Compound; Space group; experiment; Method; Remark; Atomic volume [Å3/atom]
Zr2TiS6; No. 12; -; rVV10; -; 22.0
Cd2HgSe2Te; No. 44; -; r²SCAN; -; 31.0
Ba2PoMnO6; Fm-3m; -; PBEsol; not the ground state; 13.9
FeCo2B4; Immm; -; PBEsol; -; 7.4
Ti4WCo3; P4/mmm; -; r2SCAN+rVV10; -; 13.6
ScZrTi2P2; No. 107; -; r²SCAN; -; 16.5
W2C; P-31m; -; r²SCAN; -; 12.5
Li4Mg4Bi3As; No. 215; -; PET-OMAD-S (machine-learned potential); -; 24.0
Mn2RuAl5; No. 44; -; PET-OMat-S (machine-learned potential); -; 13.5
IrIn; No. 12; -; r²SCAN; -; 18.2
Sc2RhGa3; No. 194; -; r²SCAN; -; 16.6
PtPd2Au; No. 166; -; PET-OMAD-S (machine-learned potential); -; 15.2
Mg2ZnCoF8; P-1; -; SevenNet-0 (machine-learned potential); -; 11.8
pyrite-type GeN2; -; -; HSE06; -; 8.4
LiMn2Rh3; No. 123; -; PET-OMat-S (machine-learned potential); -; 13.2
Si3C; Cmcm; -; MACE-MPA-0 (machine-learned potential); doubtful: it relaxed to a cell whose proportions differ from the given one's by over 8%; 14.7
KCd2Zn2As3; R-3m; -; HSE06; -; 24.8
V3Ir; Fm-3m; V3Ir (Pm-3n): volume = 13.70 Å³/atom (diffraction); r²SCAN; -; 13.3
Pt3Ti2NiAl9; No. 146; -; EAM (force field); -; 17.5
HfZr5Ga2O2; No. 38; -; SevenNet-l3i5 (machine-learned potential); -; 17.5
YSc4AlN6; No. 156; -; r²SCAN; -; 11.4
IrCoRhAl4; Amm2; -; PBEsol; -; 14.0
Zr3TiV6Ir2; No. 160; -; BEEF-vdW; -; 16.3
Pd3C; No. 182; -; PBEsol; -; 12.8